Calculated properties

In2Cs4SeCl9 in I4/mmm, intermediate pair configuration by SCAN0 -> calculated widest gap near the Fermi level 2.095 eV, calculated gap between filled and empty levels 2.032 eV, net spin moment of the cell 2 μB, largest spin moment on one atom 0.544 μB
Mg3BN3 in P4/mmm, Hg substituting for B, 1 in 8 by hybrid DFT (HSE06) (remark: doubtful: a hybrid seldom loses a moment, so this one has probably kept a false state from its start) -> calculated widest gap near the Fermi level 1.917 eV, calculated gap between filled and empty levels 0.000 eV, net spin moment of the cell 0.000 μB, largest spin moment on one atom 0.000 μB
Y2C3N6 in C2/m by PBE0 -> calculated widest gap near the Fermi level 4.340 eV, calculated gap between filled and empty levels 4.340 eV
Cs3H2F in Immm, Ba substituting for Cs (site 2 of 2), 1 in 27 by hybrid DFT (HSE06) (remark: doubtful: the k-mesh, or the interpolation on it, may be too coarse) -> calculated widest gap near the Fermi level 3.667 eV
V2Co2MgO8 in C2/m by r²SCAN+rVV10 -> calculated widest gap near the Fermi level 0.921 eV, calculated gap between filled and empty levels 0.921 eV
SnTiBa2O6 in Amm2 by hybrid DFT (HSE06) -> calculated widest gap near the Fermi level 3.816 eV, calculated gap between filled and empty levels 3.816 eV
2H-barium nickelate by hybrid DFT (HSE06) -> calculated widest gap near the Fermi level 3.340 eV, calculated gap between filled and empty levels 3.340 eV
C40 chromium disilicide in P6222 by hybrid DFT (HSE06) -> calculated widest gap near the Fermi level 1.235 eV, calculated gap between filled and empty levels 1.235 eV [measured: band gap 0.36 eV (single crystal, indirect, optical)]
M-type LuTaO4 in C2/c, P substituting for O (4-fold site), 3.12% P by DD-r²SCANH (remark: doubtful) -> calculated widest gap near the Fermi level 2.598 eV
A-type yttrium oxide in P-3m1, Ru replacing Y, 1/12 substitution by hybrid DFT (HSE06) -> calculated widest gap near the Fermi level 1.669 eV, calculated gap between filled and empty levels 0.958 eV, net spin moment of the cell 1 μB, largest spin moment on one atom 0.845 μB [measured: undoped Y2O3 (cubic, Ia-3): band gap 5.6 eV]
hexagonal diamond silicon in P63/mmc, Na substitutional, 1/36 substitution by DFT (r2SCAN) (remark: doubtful) -> calculated widest gap near the Fermi level 0.261 eV [measured: undoped Si (4-layer polytype, P63/mmc): band gap 1.2 eV (optical transmission)]
Ga3BP4 in P-4m2, Zn substituting for Ga (site 2 of 2), 1 in 12 by hybrid DFT (HSE06) -> calculated widest gap near the Fermi level 1.162 eV, calculated gap between filled and empty levels 0.000 eV
ordered Cd0.6Zn0.4S0.4Te0.6 in Imm2, neutral Te on the Zn site (next to 4 Te), simulation box of 30 atoms by DFT (r2SCAN) -> calculated widest gap near the Fermi level 0.217 eV, calculated gap between filled and empty levels 0.000 eV
Lu2ZnO4 in C2/m, Ag substituting for Zn, 1 in 4 by PBE0-1/3 (remark: doubtful) -> calculated widest gap near the Fermi level 3.108 eV
cadmium iodide (CdI2), neutral I monovacancy in a sheet, simulation box of 36 atoms by hybrid DFT (HSE06) -> calculated widest gap near the Fermi level 3.302 eV, calculated gap between filled and empty levels 0.000 eV
AlIn6P7 in R3m, neutral P monovacancy (site 5 of 7), simulation box of 42 atoms by hybrid DFT (HSE06) (remark: doubtful: the run may have ended in a false, metastable or unconverged electronic or spin state) -> calculated widest gap near the Fermi level 0.465 eV, calculated gap between filled and empty levels 0.000 eV, net spin moment of the cell 0.500 μB, largest spin moment on one atom 0.084 μB